Simulation summary

When a (111)-oriented Sr2FeH6 surface [Fm-3m] (8.6 Å film) is calculated with DFT (PBEsol) (remark: doubtful), the computed smallest direct gap is 1.327 eV. When a (11-20)-oriented In2AlSb3 surface [P3m1] (4.5 Å film) is calculated with HSE06@PBE, the computed smallest direct gap is 1.877 eV. We ran HSE06@PBE on a (11-20)-oriented TlNaF2 surface [R-3m] (7.0 Å film) and found that its computed smallest direct gap is 4.119 eV. We ran PBE0@PBE on a (0001)-oriented alpha-quartz silica surface [P3121] (9.1 Å film) and found that its computed smallest direct gap is 6.453 eV. Experimentally, bulk SiO2 (P42/mnm) has an optical gap of 8.75 eV (single crystal, 290 K, optical absorption threshold). When an isolated sheet of cadmium chloride (CdCl2) [R-3m] (1 layer) is calculated with LDA (VWN), the computed smallest direct gap is 3.682 eV. As measured, bulk CdCl2 (R-3m) has a band gap of 6.4 eV (single crystal, near-normal-incidence reflectance). When Sn2GeSeTe2 [P3m1] is calculated with HSE06@PBE, the computed smallest direct gap is 0.545 eV. We ran optB88-vdW on a sheet of InGaSeTe [R3m] (1 layer) and found that its computed smallest direct gap is 0.406 eV. We ran GLLB-SC on sodium metathioborate (NaBS2) [P21/c] and found that its computed smallest direct gap is 3.787 eV. We ran HSE06@PBE on a (010)-oriented orthorhombic barium chloride surface (7.1 Å film) and found that its computed smallest direct gap is 6.564 eV. When a slab model of the (11-20) surface of cadmium silicon phosphide (CdSiP2) (about 8 Å thick (on the ordered crystal's own axes), with Sb for the outermost P) is calculated with hybrid DFT (HSE06), the computed smallest direct gap is 1.128 eV. When a (11-20)-oriented ordered Na0.5Li2.5P surface [P3m1] (6.5 Å film) is calculated with hybrid DFT (HSE06), the computed smallest direct gap is 1.549 eV. When Sn2BiNbO6 [R3] is calculated with HSE06@PBE, the computed smallest direct gap is 3.449 eV. We ran DFT (PBE) on Be3ZnO4 [Amm2] and found that its computed smallest direct gap is 3.740 eV. We ran rSCAN on hexagonal-diamond germanium (remark: doubtful: the gap is so narrow that the bands may be crossed or inverted) and found that its computed smallest direct gap is 0.055 eV. We ran DFT (LDA) on a (111)-oriented cubic silver oxide surface [Pn-3m] (10.9 Å film) and found that its computed smallest direct gap is 0.375 eV. Measurements on bulk Ag2O (Pn-3m) find a band gap of 1.46 eV. We ran HSE06@PBE on InGaAlAs3 [P3m1] and found that its computed smallest direct gap is 0.901 eV. When a (10-10)-oriented KTlCl2 surface [P-3m1] (15.0 Å film) is calculated with HSE06@PBE, the computed smallest direct gap is 4.617 eV. We ran HSE06@PBE on a sheet of 2H-WTe2 [P63/mmc] (4 layers) (remark: doubtful: the step to a band edge, which was taken from another method's bands, may not hold here) and found that its computed smallest direct gap is 1.470 eV. When a (10-10)-oriented 4H-silicon carbide surface (8.0 Å film, hydrogen-capped) is calculated with HSE06@PBE, the computed smallest direct gap is 3.775 eV. As measured, bulk SiC (3C, F-43m) has a smallest direct gap of 6.0 eV (298 K). We ran PBE0@PBE on boron nitride (BN) [P-6m2] and found that its computed smallest direct gap is 6.563 eV. As measured, BN (hexagonal (layered), P63/mmc) has a smallest direct gap of 6.42 eV (film, 300 K, photocurrent excitation spectroscopy). We ran DFT (PBEsol) on an isolated sheet of thallium(I) oxide (Tl2O) [R-3m] (2 layers) and found that its computed smallest direct gap is 0.992 eV. When BaSnF4 [P4/nmm] is calculated with hybrid DFT (HSE06) (remark: doubtful: the step to a band edge, which was taken from another method's bands, may not hold here), the computed smallest direct gap is 4.550 eV. When hafnium oxide (HfO2) [Pca21] is calculated with HSEsol, the computed smallest direct gap is 6.181 eV. As measured, HfO2 (monoclinic, P21/c) has a smallest direct gap of 5.61 eV (powder, 300 K, diffuse reflectance). We ran DFT (LDA) on a (110) slab of potassium fluoride (KF) [Fm-3m] (3.8 Å film) and found that its computed smallest direct gap is 5.010 eV. When bulk KF (Fm-3m) is measured, the band gap is 10.8 eV. We ran PBE+D3(BJ) on Cd2SbPS6 [Cm] and found that its computed smallest direct gap is 1.502 eV. We ran hybrid DFT (HSE06) on a (010)-oriented Pb3Sn2S5 surface [C2/m] (4.2 Å film) and found that its computed smallest direct gap is 2.376 eV. When a (11-20)-oriented Al2NP surface [P3m1] (5.2 Å film) is calculated with HSE06+D3(BJ), the computed smallest direct gap is 2.488 eV. When a (11-20)-oriented anti-CdCl2-type cesium oxide surface [R-3m] (6.2 Å film) is calculated with SCAN, the computed smallest direct gap is 1.078 eV. Measurements on bulk Cs2O (R-3m) find a smallest direct gap of 2.2 eV (powder, 4.2 K, optical absorption). We ran MS2 on a (110)-oriented zinc-blende gallium phosphide surface [F-43m] (17.3 Å film) and found that its computed smallest direct gap is 2.001 eV. In experiments on bulk GaP (F-43m), the smallest direct gap is 2.76 eV (E0 transition). When ordered Hf0.5Zr0.5SSe [Cm] is calculated with PBE+D3(BJ), the computed smallest direct gap is 0.450 eV. When ordered Sn0.5Ge0.5S2 [P2/m] is calculated with PBE0@PBE, the computed smallest direct gap is 2.496 eV. When an isolated sheet of ordered W0.5Mo0.5SeTe [Pm] (2 layers) is calculated with hybrid DFT (HSE06), the computed smallest direct gap is 1.626 eV.